formula & symmetry & experiment & theory & cell volume per atom [Å3/atom] \\
\hline
Y$_{5}$AlGe$_{5}$ & Cmcm & - & DFT-r2SCAN & 22.1 \\
AgNb$_{4}$S$_{8}$ & R3m & - & r2SCAN+rVV10 & 19.1 \\
CoPd5As & P4/mmm & - & DFT-r2SCAN & 15.3 \\
Si (silicon) & P222$_{1}$ & Si (Fd-3m): volume = 20.02 Å³/atom (diffraction) & DFT-r2SCAN & 20.7 \\
CuN$_{4}$O$_{10}$ & P2$_{1}$/m & - & r2SCAN+rVV10 & 11.5 \\
Y3Fe2B2N3 & I4/mmm & - & DFT-r2SCAN & 12.2 \\
SrSO3 & P21/m & - & DFT-r2SCAN & 14.1 \\
Y$_{4}$Ru$_{2}$In$_{5}$ & P2/m & - & DFT-r2SCAN & 24.1 \\